First-principles data

HSE06 run on BaMnAgP (space group P4/nmm) finished: calculated band gap = 0.00 eV
HSE06 run on ScSbO4 (space group P21/c) finished: calculated band gap = 4.09 eV
HSE06 run on U(PO4)(OH) (space group Cmce) finished: calculated band gap = 3.26 eV
HSE06 run on Na2ZnHf2Se6 (space group C2/m) finished: calculated band gap = 1.78 eV
HSE06 run on C4H16ClN8NpO6 (space group C2/c) finished: calculated band gap = 4.24 eV
r2SCAN run on Hf2Ti4In2N (space group I4/mmm) finished: calculated band gap = 0.00 eV
HSE06 run on C12H28O4P2PtS4 (space group P-1) finished: calculated band gap = 3.74 eV
r2SCAN run on Ba2MgZn4Si3 (space group P-4m2) finished: calculated band gap = 0.00 eV
HSE06 run on Ca4Te3 (space group R-3m) finished: calculated band gap = 0.00 eV
HSE06 run on K2PdH4 (space group I4/mmm) finished: calculated band gap = 3.91 eV
HSE06 run on Mg2FeF6 (space group P42/mnm) finished: calculated band gap = 4.34 eV
r2SCAN+U run on KPu2F8 (space group C2/m) finished: calculated band gap = 0.00 eV
HSE06 run on Cs6Au2Br3Cl (space group C2/m) finished: calculated band gap = 3.77 eV
HSE06 run on CsK2Ag2Cl7 (space group I4/mmm) finished: calculated band gap = 0.00 eV
HSE06 run on Rb2NaTlF6 (space group Fm-3m) finished: calculated band gap = 5.69 eV
r2SCAN run on Pd6AuBi (space group P4/mmm) finished: calculated band gap = 0.00 eV
HSE06 run on molybdenum pentafluoride (space group C2/c) finished: calculated band gap = 1.87 eV
HSE06 run on Sn15Os3O14 (space group Cm) finished: calculated band gap = 2.45 eV
r2SCAN run on MgPd8Sb2 (space group Immm) finished: calculated band gap = 0.00 eV
HSE06 run on K6O(AsO4)Cl (space group F-43m) finished: calculated band gap = 3.04 eV
HSE06 run on KCuAsO4 (space group I-4) finished: calculated band gap = 3.76 eV
r2SCAN run on Nb3Fe8Ni (space group R3m) finished: calculated band gap = 0.00 eV
HSE06 run on Rb2LaAcSe4 (space group P2/m) finished: calculated band gap = 3.11 eV
HSE06 run on tin monosulfide (space group P-1) finished: calculated band gap = 1.02 eV; vs expt.: SnS (orthorhombic layered, Pnma): band gap = 1.15 eV (80 K, optical absorption)